DFT results

Calculations on a sheet of BiSbSe3 with LDA (remark: without LO-TO splitting) yield a highest Γ-point phonon frequency of 211 cm^-1.
Calculations on ordered In0.5Al0.5N (space group No. 8) with MACE-MPA-0 (machine-learned potential) yield an average volume per atom of 13.1 Å^3/atom.
Calculations on MoNbO8V2 (space group No. 47) with PBE yield a formation enthalpy of -2.24 eV per atom.
Calculations on AlB2Cu2 (space group No. 65) with WC (remark: doubtful: it includes the strain energy of another functional's geometry) yield a formation enthalpy of 0.19 eV per atom.
With SCAN, we obtain for GaAl2BP4 (space group Cm) (remark: doubtful: it includes the strain energy of another functional's geometry) a formation enthalpy of -0.26 eV per atom.
Calculations on MgTiO3 (space group C2/m) (+4.5% biaxial strain in the (001) plane, other dimensions held) with PBE yield a calculated E_g of 2.82 eV. In the lab, unstrained MgTiO3 (R-3) shows a band gap of 3.7 eV (298 K).
With PET-MAD-S 1.6+D3(BJ) (machine-learned potential), we obtain for Br2Mg (space group No. 136) an average volume per atom of 26.1 Å^3/atom.
With r2SCAN+D3(BJ), we obtain for Hf2KLaO6 (space group No. 121) (+3% strain applied along the [001] axis) a lowest zone-centre optic mode frequency (negative when imaginary) of -55.75 cm^-1.
Calculations on NbO4Y (space group No. 13) ((010) plane strained biaxially by -1%) with PBEsol yield an ε(0) of 16.7.
Calculations on γ-ClCu with PBE yield an average volume per atom of 20.0 Å^3/atom. In the lab, it shows a volume of 19.90 Å³/atom (diffraction).
Calculations on ordered AlP0.4As0.6 (space group No. 160) with PBEsol yield a lowest zone-centre optic mode frequency (negative when imaginary) of 53.40 cm^-1.
With SevenNet-l3i5 (machine-learned potential), we obtain for Al2LaO6Sc (space group No. 121) a formation enthalpy of -3.18 eV per atom.
With HSE06, we obtain for ordered W0.5Mo0.5Si2 (space group No. 3) ((001) plane strained biaxially by -3%) (remark: doubtful: it includes the strain energy of another functional's geometry) a ΔE vs. the undeformed cell of 40.40 meV per atom.
With AM05, we obtain for Y2Ga3N5 (space group R-3m) a harmonic mean of the directional hole effective masses of 0.655 mₑ.
Calculations on BiGa2InN2 (space group No. 156) with PET-OMAD-S (machine-learned potential) yield a C11 of 149.8 GPa, a C12 of 62.85 GPa, a C13 of 30.78 GPa, a C33 of 122.2 GPa and a C44 of -6.65 GPa.
With LDA, we obtain for CaO2Pd (space group No. 123) an average volume per atom of 12.1 Å^3/atom.
Calculations on a freestanding sheet of MoReS4 (in-plane strain: +2.4%, biaxial) with PBE yield a workfunction of 4.38 eV.
With PBE, we obtain for ordered Cd0.25Zn0.75O (space group No. 156) a calculated E_g of 0.00 eV. When Cd0.25Zn0.75O (alloy, P63mc) is measured, the band gap is 2.46 eV (film, near-band-edge luminescence).
With PBE, we obtain for Ta (space group Fm-3m) a density of states within about 0.2 eV of the Fermi energy of 1.222 states/eV per atom, a Fermi velocity averaged over the Fermi surface of 5.538 10⁵ m/s and a total energy with respect to the body-centered cubic phase of 238.5 meV per atom.
Calculations on NaCl-type CaSe with LDA yield a calculated lowest direct bandgap of 2.835 eV. Measurements on it find a smallest direct gap of 4.9 eV (at an unstated temperature).
Calculations on ordered In0.25Al0.75As (space group No. 215) (+2.25% [001] uniaxial strain, lateral dimensions fixed) with GW (G₀W₀@PBE) yield a calculated E_g of 1.65 eV.
Calculations on AlNbO8Si2 (space group No. 119) with r2SCAN (remark: doubtful: it includes the strain energy of another functional's geometry) yield a formation enthalpy of -2.96 eV per atom.
With PBEsol, we obtain for HfO4Si (space group No. 5) a calculated lowest direct bandgap of 4.922 eV.
Calculations on BeCdF2H2 (space group No. 65) with PBE+D3(BJ) yield a volumetric mass density of 3.728 g/cc, a ⟨d_NN⟩ of 1.588 Å, an a-axis lattice constant of 5.939 Å, a unit-cell parameter b of 6.821 Å, a lattice parameter c of 3.550 Å and a mean Be-site bond distance (CN = 6) of 1.925 Å.